Simulation summary

siderite (FeCO3); vdW-DF-cx; spin moment of iron 3.34 Bohr magnetons [measured: ordered moment 5 μB (calcite type, for Fe, neutron diffraction)]
2H-MoSe2 (P63/mmc); BLYP (remark: it relaxed far from the starting structure; from a calculation that gave no moduli); elastic stiffness coefficient c11 79.6 GPa; elastic stiffness coefficient c12 21.4 GPa; elastic stiffness coefficient c13 0.0 GPa; elastic stiffness coefficient c33 0.1 GPa; elastic stiffness coefficient c44 0.0 GPa; elastic stiffness coefficient c66 29.1 GPa [measured: C11 191 GPa (single crystal, micro-Brillouin light scattering), C12 49 GPa (single crystal, micro-Brillouin light scattering), C33 54.9 GPa (femtosecond pump-probe), C44 18.8 GPa (single crystal, micro-Brillouin light scattering), C66 71 GPa (single crystal, micro-Brillouin light scattering)]
pyrite-type RhSe2; HSE06+D3; enthalpy of formation -0.58 eV per atom
FeSi-type OsSi (P213); PET-OMat (a learned potential that was trained on PBE), at its own relaxed structure and not DFT's; enthalpy of formation -0.36 eV per atom [measured: formation enthalpy -65.2 kJ/mol (298 K)]
MgGa2S4 (C2/c); HSE06; enthalpy of formation -1.04 eV per atom
grossite CaAl4O7; B3LYP; mean atomic volume 12.6 Å³ per atom [measured: volume 12.40 Å³/atom (diffraction)]
Ta4AlC3 MAX phase; r2SCANh; enthalpy of formation -0.62 eV per atom
hexagonal close-packed Tm; r2SCAN0 (remark: perhaps far from converged in the k-mesh); Debye temperature (ΘD) 221 K [measured: Debye temperature 200 K]
potassium indium selenide KInSe2 (C2/c); vdW-DF3-opt2 (remark: it relaxed far from the starting structure); enthalpy of formation -0.90 eV per atom
B3 BeTe; HSE06+D3; elastic stiffness coefficient c33 112 GPa; elastic stiffness coefficient c44 58.9 GPa; elastic stiffness coefficient c66 58.9 GPa
lanthanum nickel boride LaNi12B6 (Cmc2_1); PBE+D3; net magnetic moment μ 0.00 μB per atom
Ge3 O11 Pb5 (P3); RPBE; enthalpy of formation -1.32 eV per atom
D024 TiNi3; revTPSS; enthalpy of formation -0.49 eV per atom [measured: formation enthalpy -140.16 kJ/mol (298 K)]
barium lanthanum indium sulfide BaLa2In2S7 (Pbam); r²SCAN; calculated lowest direct bandgap 1.77 eV
wolframite-type MgWO4; optB86b-vdW; elastic stiffness coefficient c33 280 GPa; elastic stiffness coefficient c44 75.6 GPa; elastic stiffness coefficient c66 45.4 GPa
ScRh3 intermetallic (Pm-3m); HSE06+D3; net magnetic moment μ 0.00 μB per atom